DFT results

Crystal  Symmetry  Method  Result
ε-Au₃In  -  r2SCAN  K_0 126 GPa
RbMnF5  P4/m  r2SCAN+U  formation enthalpy -2.74 eV/atom
Cs₂NaSb  P6₃/mmc  BEEF-vdW  net magnetization 0.00 Bohr magnetons per atom
Ba2CrTaO6  Fm-3m  r2SCAN  volumetric mass density 7.67 g/cc; cohesive energy E_c 6.38 eV/atom
BiCu3Mn4O12  Im-3  a Pourbaix diagram (r2SCAN, with tabulated energies of ions and oxides)  worst-case fractional loss of atoms except O and H by dissolution or volatilisation at pH 14 for potentials from 0.6 to 1.5 V 100 %; volume ratio of oxygen-containing solid products to the parent phase at its least stable potential between 0.6 and 1.5 V at pH 14 0.2; maximum aqueous decomposition free energy ΔG_pbx between 0.6 and 1.5 V at pH 14 0.16 eV/atom
Na₂Sr₂NCl₃  R3̄m  HSE06  calculated lowest direct bandgap 3.01 eV
BiMn₂O₂(PO₄)  Cmc2₁  r2SCAN+U  net magnetization 0.00 Bohr magnetons per atom
V₂Ni₃Ge  P6₃/mmc  r2SCAN  volumetric mass density 8.01 g/cc; formation energy with respect to competing phases 34 meV/atom; cohesive energy E_c 4.81 eV/atom; N(E_F) 0.48 per eV per atom
Ba₂YFe₃O₈  P4/mmm  r2SCAN+U  volumetric mass density 6.00 g/cc
NiF3  R-3  r2SCAN  volumetric mass density 4.52 g/cc; formation energy with respect to competing phases -108 meV/atom; cohesive energy E_c 3.77 eV/atom
Ca₂AuN  Cmcm  r2SCAN+rVV10  volumetric mass density 6.24 g/cc; formation energy with respect to competing phases -36 meV/atom; cohesive energy E_c 4.19 eV/atom; N(E_F) 0.08 per eV per atom
Ta3SBr7  Cm  HSE06  calculated bandgap 1.58 eV
CeScGe  I4/mmm  r2SCAN  net magnetization 0.68 Bohr magnetons per atom
Mn6FeCuGe  Pmn21  r2SCAN  volumetric mass density 7.00 g/cc; cohesive energy E_c 3.54 eV/atom; N(E_F) 0.645 per eV per atom
Li₂BaRh₂  I4/mmm  r2SCAN  maximum local magnetic moment 0.54 μB; magnetization 0.13 T; abs((N_↑ − N_↓)/(N_↑ + N_↓)) at E_F 60 %; energy of the lowest non-ferromagnetic order relative to the ferromagnetic state 5 meV per magnetic atom
RbBeAuS₂  Cccm  r2SCAN  volumetric mass density 5.13 g/cc; formation energy with respect to competing phases 31 meV/atom; cohesive energy E_c 3.76 eV/atom